Simulation summary

[DFT-HSE06] Bi6O6TeBr4 (space group R-3m, No. 166): calculated energy gap = 1.6 eV
[DFT-r2SCAN] SrIn2As2 (space group P6_3/mmc, No. 194): calculated energy gap = 0.0 eV
[DFT-r2SCAN] CrSi2-type WAl2 (space group P6222): calculated energy gap = 0.0 eV
[DFT-HSE06] AuPO4 (space group C2/c, No. 15): calculated energy gap = 3.6 eV
[r2SCANh] anti-B-sesquioxide-type Mg3N2 (space group C2/m, No. 12): calculated energy gap = 2.8 eV; vs experiment: Mg3N2 (Ia-3): band gap 2.8 eV
[r2SCAN+U+rVV10] AlMoF6 (space group P2_1/c, No. 14): calculated energy gap = 5.0 eV
[DFT-r2SCAN] Cu2In3Ge (space group P-4m2, No. 115): calculated energy gap = 0.0 eV
[r2SCAN+rVV10] BaSrAuP (space group F-43m): calculated energy gap = 0.8 eV